First-principles data

Compound	Space group	Case	Theory	Volume [Å³ per atom]	observed
Ta6V2Pd	Immm	+1% uniaxial strain along [010]	HSE	17	-
orthorhombic dimolybdenum carbide	-	biaxial ε∥ = +0.5%, (100) plane	MACE-MPA-0 (machine-learned potential)	12	-
nickel disilicide	C2/m, monoclinic	-	GGA-PBEsol	13	NiSi2 (Fm-3m): volume = 13.17 Å³/atom (diffraction)
hexagonal ditungsten trinitride	-	P = 1.5 GPa	HSE06+D3(BJ)	11	-
AgCdGaTe2Se	Cc, monoclinic	biaxial ε∥ = +3%, (100) plane	HSE	31	-
Hf2ZrTaW4Si4	Amm2	-	r2SCAN+SOC	16	-
Y3CoGaS7	P63, hexagonal	-	GGA-PBEsol	19	-
Os2PO5	I41/amd, tetragonal	-	SCAN+rVV10	12	-
melilite-type Ba2CdGe2O7	-	-	GGA-PBEsol	17	-
ScAg5As	P4/mmm, tetragonal	biaxial ε∥ = +1%, (001) plane	HSE	20	-
Ga3In3P2Sb4	Cm	-	PET-OMat-S (machine-learned potential)	30	-
In3GaAs2Sb2	Amm2, orthorhombic	-	N12	30	-